Calculated properties

We ran DFT (PBEsol) on the neutral point defect v_B (site 1 of 3) in orthorhombic UWB4 (uranium tungsten boride) [Cmmm] (24-atom host supercell) and found that its mean density of states in a window of roughly ±0.4 eV centred on E_F is 0.913 states/eV per atom, its electron spin polarization in an energy window around E_F is 10.87 % and its maximum site-projected spin moment is 0.467 Bohr magnetons. We ran HSE12 on a neutral Zn-on-Pd antisite in SrPdNiZn [R3m] (32-atom cell) and found that its mean density of states in a window of roughly ±0.4 eV centred on E_F is 0.327 states/eV per atom. When P substituting for Sb in Cu3SbSe4 [I-42m] (1 in 4) is calculated with r²SCAN+SOC, the mean density of states in a window of roughly ±0.4 eV centred on E_F is 0.281 states/eV per atom. We ran HSE03 on the point defect Ta_Zr (next to 4 Hf, 4 Zn and 4 Zr) in tetragonal intermetallic HfZr4Zn3 [P4/mmm] (1 out of 16) (remark: doubtful: the cell may not be fully relaxed) and found that its mean density of states in a window of roughly ±0.4 eV centred on E_F is 0.677 states/eV per atom. We ran optB88-vdW on the point defect Y_Ca (10-fold site) in triclinic intermetallic Ca5Pt2 [P-1] (1 out of 20) and found that its mean density of states in a window of roughly ±0.4 eV centred on E_F is 0.581 states/eV per atom. When orthorhombic intermetallic Sc4FeCo3 [Fmmm] is calculated with DFT (r2SCAN), the mean density of states in a window of roughly ±0.4 eV centred on E_F is 0.528 states/eV per atom. When tetragonal intermetallic Ta2Co [I4/mcm] is calculated with DFT (r2SCAN), the mean density of states in a window of roughly ±0.4 eV centred on E_F is 0.872 states/eV per atom. We ran DFT (PBEsol) on cubic CuPtSb (copper platinum antimonide) [F-43m] and found that its mean density of states in a window of roughly ±0.4 eV centred on E_F is 0.485 states/eV per atom. We ran DFT (PBEsol) on the neutral point defect v_Ba in rhombohedral Ba2PdAu6Si (barium palladium gold silicide) [R-3m] (30-atom host supercell) and found that its mean density of states in a window of roughly ±0.4 eV centred on E_F is 0.345 states/eV per atom. When Y substituting for Yb in YbPdCu4 [F-43m] (1 in 4) is calculated with hybrid DFT (HSE06), the mean density of states in a window of roughly ±0.4 eV centred on E_F is 0.305 states/eV per atom. When Nb substituting for W (site 3 of 4) in W2TiMoSi4 [Pmm2] (1 in 8) is calculated with r²SCAN+SOC, the mean density of states in a window of roughly ±0.4 eV centred on E_F is 0.453 states/eV per atom. We ran DFT (PBEsol) on TiFe2Al5 [I4/mmm] (remark: doubtful: it relaxed to a cell whose proportions differ from the given one's by over 8%) and found that its mean density of states in a window of roughly ±0.4 eV centred on E_F is 0.852 states/eV per atom, its electron spin polarization in an energy window around E_F is -32.64 % and its maximum site-projected spin moment is 0.706 Bohr magnetons. When MnPt5P (P4/mmm) is measured, the ordered moment is 3.051 μB (for Mn, 9 K, powder neutron diffraction). When tetragonal MnPt5P (manganese platinum phosphide) [P4/mmm] is calculated with DFT (r2SCAN), the mean density of states in a window of roughly ±0.4 eV centred on E_F is 0.407 states/eV per atom, the electron spin polarization in an energy window around E_F is 21.72 % and the maximum site-projected spin moment is 4.276 Bohr magnetons. We ran r²SCAN+SOC on the point defect Pt_Ti in C54-titanium disilicide (1 out of 12) and found that its mean density of states in a window of roughly ±0.4 eV centred on E_F is 0.324 states/eV per atom. When orthorhombic intermetallic VPtGa [Cmcm] is calculated with r²SCAN+rVV10, the mean density of states in a window of roughly ±0.4 eV centred on E_F is 0.590 states/eV per atom and the maximum site-projected spin moment is 1.922 Bohr magnetons. We ran DFT (PBEsol) on the neutral point defect Cr_Nb in monoclinic NbWCrN3 (niobium tungsten chromium nitride) [Cm] (24-atom host supercell) and found that its mean density of states in a window of roughly ±0.4 eV centred on E_F is 0.368 states/eV per atom, its electron spin polarization in an energy window around E_F is 12.32 %, its cell spin magnetic moment is 1.01 Bohr magnetons and its maximum site-projected spin moment is 2.308 Bohr magnetons. When the neutral point defect v_S (next to 2 Hf and 1 Sn) in monoclinic SnHf2MoS8 (tin hafnium molybdenum sulfide) [C2/m] (24-atom host supercell) is calculated with DFT (r2SCAN), the mean density of states in a window of roughly ±0.4 eV centred on E_F is 0.370 states/eV per atom. We ran optB86b-vdW on trigonal Ti2HfC2N [P3m1] and found that its mean density of states in a window of roughly ±0.4 eV centred on E_F is 0.227 states/eV per atom. We ran hybrid DFT (HSE06) on the neutral point defect v_Sn in orthorhombic intermetallic Ti5Ga2Sn [Fmmm] (32-atom host supercell) and found that its mean density of states in a window of roughly ±0.4 eV centred on E_F is 0.680 states/eV per atom. When Fe substituting for Cr in CrPd9Ag2 [P4/mmm] (1 in 4) is calculated with BEEF-vdW (remark: not the ground state), the mean density of states in a window of roughly ±0.4 eV centred on E_F is 1.086 states/eV per atom, the electron spin polarization in an energy window around E_F is 13.84 % and the maximum site-projected spin moment is 3.300 Bohr magnetons. We ran hybrid DFT (HSE06) on tetragonal Y2CoPdC (yttrium cobalt palladium carbide) [P4/mmm] and found that its mean density of states in a window of roughly ±0.4 eV centred on E_F is 0.352 states/eV per atom. We ran MS0 on tetragonal intermetallic TiAuAl2 [P4/mmm] and found that its mean density of states in a window of roughly ±0.4 eV centred on E_F is 0.454 states/eV per atom. When the neutral point defect Mg_La (13-fold site) in tetragonal intermetallic SrMg4La5 [P4/mmm] (40-atom host supercell) is calculated with r²SCAN+SOC, the mean density of states in a window of roughly ±0.4 eV centred on E_F is 1.096 states/eV per atom. When triclinic intermetallic Ba8Sr2Ca [P-1] is calculated with AM05, the mean density of states in a window of roughly ±0.4 eV centred on E_F is 1.061 states/eV per atom. When the neutral point defect Co_Zr in trigonal Zr3Ti3CoSe2 (zirconium titanium cobalt selenide) [P31m] (27-atom host supercell) is calculated with DFT (PBEsol), the mean density of states in a window of roughly ±0.4 eV centred on E_F is 0.858 states/eV per atom. We ran WC on the neutral point defect v_Ti in cubic intermetallic TiCu5 [F-43m] (24-atom host supercell) (remark: doubtful: the average over energy may be far from the value at the Fermi level itself, and can even change the other way) and found that its mean density of states in a window of roughly ±0.4 eV centred on E_F is 0.588 states/eV per atom. We ran DFT (PBEsol) on the neutral point defect O_i in trigonal Sr3Al2SnO9 (strontium aluminum tin oxide) [P-3m1] (45-atom host supercell) and found that its mean density of states in a window of roughly ±0.4 eV centred on E_F is 0.571 states/eV per atom. When monoclinic Sc5SiS5 [C2/m] is calculated with DFT (r2SCAN), the mean density of states in a window of roughly ±0.4 eV centred on E_F is 0.215 states/eV per atom. We ran DFT (r2SCAN) on the point defect Sn_In in trigonal GaInPSb [P3m1] (25% Sn-doped) and found that its mean density of states in a window of roughly ±0.4 eV centred on E_F is 0.249 states/eV per atom. When Sn substituting for Mo in β-MoB2 [R-3m] (1 in 8) is calculated with DFT (r2SCAN), the mean density of states in a window of roughly ±0.4 eV centred on E_F is 0.240 states/eV per atom. When the point defect Zn_Pd (site 2 of 2) in trigonal intermetallic Ca2Pd [P31m] (1 out of 9) is calculated with hybrid DFT (HSE06), the mean density of states in a window of roughly ±0.4 eV centred on E_F is 0.446 states/eV per atom. We ran r²SCAN+rVV10 on monoclinic Hf8Co4Sn3Sb (hafnium cobalt tin antimonide) [Cm] and found that its mean density of states in a window of roughly ±0.4 eV centred on E_F is 0.672 states/eV per atom and its energy relative to the composition-weighted average of Hf2CoSn and Hf2CoSb in their P21/m forms is 0.666 meV/atom.